| Crystal | Symmetry | System | Functional | Remark | Result | lab value |
|---|---|---|---|---|---|---|
| Cl6CsInK2 | #146 | Na_K (site 2 of 2), 1/6 substitution | DD-r2SCANH | - | calculated widest gap in the density of states around E_F 7.560 eV; calculated gap between the highest occupied and lowest unoccupied levels 7.560 eV | - |
| PbTe | - | (11-20) film, about 11 Å thick, with Ge for the outermost Pb | DFT-HSE06 | - | E_vac − E_VBM 4.79 eV | - |
| BiCu3Sn2 | #194 | Sb_Sn, 1/12 substitution | AM05 | doubtful: it includes the strain energy of another functional's geometry | substitutional energy 0.04 eV | - |
| In7FeSe8 | P3m1 | close pair | r2SCAN+D3(BJ) | - | total spin magnetic moment of the cell 8 Bohr magnetons; largest local magnetic moment (spin contribution) 3.494 Bohr magnetons | - |
| Ga7Te10 | #155 | - | DFT-HSE06 | doubtful: it includes the strain energy of another functional's geometry | heat of formation -0.43 eV/atom | formation enthalpy = -958 kJ/mol (relying on a tabulated enthalpy of Ga₂Te₃, at 298 K, by the electromotive force method) |
| Mg3N2 | Ia-3 | Ru substituting for Mg, 1 in 24 | DFT-HSE06 | doubtful: the result may have an error that comes from the set-up or the analysis | average of the 4 shortest interatomic distances from the doping site 2.147 Å | - |
| La3PtTe2 | #139 | (100)-oriented surface, t_film = 6.7 Å | rev-vdW-DF2 | doubtful: it includes the strain energy of another functional's geometry | surface energy σ 0.89 J m-2 | - |
| ordered Mg0.125Hg0.25Zn0.625S | #156 | Ga_Zn (site 4 of 5), 1/15 substitution | MACE-MPA-0+D3(BJ) (machine-learned potential) | - | substitutional energy 0.31 eV | - |
| Al8Ni7Rh | #139 | short dopant–dopant distance | DFT-r2SCAN | doubtful | energy change ΔE on forming the pair from isolated defects -0.014 eV | - |
| Cd4HgTe6Zn | #8 | neutral V_Cd (site 4 of 4), 36-atom cell, chemical potentials of the pure elements | DFT-r2SCAN | - | energy of formation 2.70 eV | - |
| Cs3RbK2Sb2 | P3m1 | (11-20) surface, 15.4 Å film | DFT-HSE06 | - | calculated energy band gap 0.54 eV | - |
| ordered Al0.5Ga0.5P0.25Sb0.75 | #38 | - | DFT (LDA) | - | average volume per atom 25.9 Å³ per atom | - |